First-principles data

When unstrained InTi2C (P63/mmc) is measured, the band gap is 0 eV (a metal, no gap). DFT-HSE06 predicts that InTi2C MAX phase (-1.5% uniaxial strain along [0001]) has a theoretical band gap of 0.0 eV.

DFT-PBEsol predicts that HfPtAuCu intermetallic in #119 has an elastic constant C13 of 171.8 GPa, an elastic constant C33 of 283.4 GPa, an elastic constant C44 of 80.15 GPa, a Drude plasma energy (mean over directions) of 2.627 eV, a Drude plasma energy (in the basal plane) of 3.012 eV and a Drude plasma energy (along c) of 1.600 eV.

When unstrained Ga2O3 (C2/m) is measured, the volume is 10.44 Å³/atom (273 K, diffraction). DFT-r2SCAN gives beta-Ga2O3 in C2/m (-2% uniaxial strain along [010]) a volume of 10 Å³ per atom.

rVV10 gives BiSbTe2S in #10 a formation energy of -0.3 eV per atom.

PBEsol+SOC predicts that cesium gold hydride (Cs2AuH5) in #107 has a hole mass (harmonic mean over directions) of 1.341 m_e.

DFT-PBEsol gives yttrium copper oxide (YCuO3) in #167 a formation energy of -2.1 eV per atom.

DFT-PBEsol gives sodium bismuth sulfide (Na3BiS4) in #217 a volume of 23 Å³ per atom.

DFT-r2SCAN gives Zr3SeS in Cmcm a formation energy of -1.3 eV per atom.

rVV10 predicts that LuH2Cl in #166 (remark: doubtful) has an electron effective mass of 0.73 electron masses.

HSE06+D3 gives TiAs2O6F2 in #147 (remark: without LO-TO splitting) a highest zone-center phonon of 1002 cm⁻¹.

optB86b-vdW predicts that Sc6CoNi3Zn2 intermetallic in #107 has a density of states within about 0.4 eV of the Fermi level of 0.721 states/eV per atom.

DFT-r2SCAN predicts that Au2AgSn3In2 in C222 (on the lattice of Au2Ni3AgIn2) has a lowest optical phonon at the zone centre (negative if imaginary) of 59.85 cm⁻¹.

r2SCAN+rVV10 gives MoCo4Al3 intermetallic in #123 a volume of 12 Å³ per atom.

HISS gives PtAgCu2 intermetallic in #65 a density of states within about 0.2 eV of the Fermi level of 0.195 states/eV per atom and a mean Fermi velocity of 11.19 10⁵ m/s.

PET-OMAD-S (machine-learned potential) predicts that IrCuZnAl intermetallic in #119 has an elastic constant C44 of 82.08 GPa, a Poisson's ratio (Hill average) of 0.317, a longitudinal speed of sound in a polycrystal of 4.893 km/s, a transverse speed of sound in a polycrystal of 2.532 km/s and an elastic Debye temperature of 358.3 K.

DFT-PBEsol predicts that WZn intermetallic in #11 has a formation energy of 0.2 eV per atom.